When triclinic Li3MnCr2O6 (space group P-1, triclinic) is calculated with DFT-r2SCAN, the mean atomic volume is 9 A^3/atom.
As measured, AgNb3O8 (Ibam) has a volume of 11.16 Å³/atom (diffraction). When orthorhombic AgNb3O8 (space group Ibam, orthorhombic) is calculated with DFT-r2SCAN, the mean atomic volume is 11 A^3/atom.